Calculated properties

Task: estimate the DFT (LDA) result for orthorhombic ordered Ge0.5Si0.5O2 (Cmmm, No. 65).
Answer: calculated direct gap Eg,dir 3.414 eV

Task: estimate the GW (G₀W₀@PBE) result for trigonal BiScO3 (P3m1, No. 156).
Answer: calculated direct gap Eg,dir 1.924 eV

Q: What does HSE06@PBE give for LiMg6InO8 (P4/mmm)?
A: The calculated direct gap Eg,dir is 4.317 eV.

Task: estimate the MS2 result for Ba2ScTaO6 (P4/mmm).
Answer: calculated direct gap Eg,dir 1.362 eV
Experimentally, Ba2ScTaO6 (Fm-3m) has a band gap of 4.66 eV (powder, diffuse reflectance).